Calculated properties

HSE06 hybrid DFT run on PbAg2GeO4 in I222, #23, at 12 GPa (remark: doubtful) finished: effective mass of electrons = 0.65 m₀
PBEsol+DMFT run on Li3NbS2Se2 in Cmm2, #35, -0.8% biaxial strain in the (100) plane finished: largest long-lived d-shell local moment in the paramagnetic state = 0.055 μ_B, maximum short-time (τ = 0) d-shell moment = 1.662 μ_B
r2SCAN meta-GGA run on tungsten(VI) oxide (WO3) in P-42_1m, #113, -0.8% uniaxial strain along [001] finished: cell volume per atom = 14.0 Å³ per atom [experiment: unstrained WO3 (P21/c): volume 13.22 Å³/atom (diffraction)]
HISS run on Ca3ZnO in Pm-3m, #221, -1% biaxial strain in the (110) plane finished: cell volume per atom = 22.3 Å³ per atom
r2SCAN+D3(BJ) run on C3HClTe3 in P2_1/c, #14, at 4 GPa finished: hole conductivity effective mass (directional harmonic mean) = 1.178 m₀
PET-OMat-S (machine-learned potential) run on LiCrTe2 in P-3m1, #164 finished: shear modulus (VRH average) = 34.58 GPa, Young's modulus (Voigt–Reuss–Hill average) = 81.62 GPa, C11 = 85.93 GPa, C12 = 21.97 GPa, C13 = 18.72 GPa, C33 = 92.29 GPa
HSE06@PBE run on KLaSn2O6 in I-42m, #121 finished: computed Eg (direct) = 3.353 eV
DFT (PBEsol) run on magnesia (MgO) finished: Poisson's ratio νH in the Hill approximation = 0.186, polycrystalline P-wave velocity = 9.537 km s⁻¹, polycrystalline shear wave velocity = 5.921 km s⁻¹, elastic-constant Debye temperature TD = 922.2 K [experiment: Poisson's ratio 0.18 (rock salt, 293 K), longitudinal speed of sound 9.699 km/s (rock salt, 298 K, Hill average from single-crystal constants, ultrasonic pulse), transverse speed of sound 6.01 km/s (periclase, 298 K, isotropic average from elastic moduli), Debye temperature 946 K (limit as T approaches 0 K)]
HSE06+D3 run on nitrogen (N) in C2/c, #15 (remark: doubtful) finished: hole conductivity effective mass (directional harmonic mean) = 5.047 m₀
DD-RSH-CAM+SOC run on C20H8I2Mn2O8S2 in P-1, #2 finished: computed energy band gap = 4.42 eV
DFT (PBEsol) run on VFe in P4/nmm finished: computed energy band gap = 0.00 eV
r2SCAN meta-GGA run on BaCaMg4As4 in Cmme, #67 finished: E_f = -1.01 eV/atom
EAM (force field) run on Pt10FeNi in P2/m, #10 (remark: not the ground state; without LO-TO splitting) finished: top zone-centre optical mode = 200 cm-1
PET-OMat-S (machine-learned potential) run on BaPdPb3 in I4mm, #107 (remark: without LO-TO splitting) finished: top zone-centre optical mode = 139 cm-1
mTASK run on delafossite cuprous aluminate in R-3m, #166, -2% uniaxial strain along [0001] finished: computed Eg (direct) = 3.358 eV
MACE-MPA-0 (machine-learned potential) run on CuNbS3 in C2/m, #12 finished: lowest q = 0 optical phonon frequency ν_opt (minus sign if imaginary) = -35.77 cm-1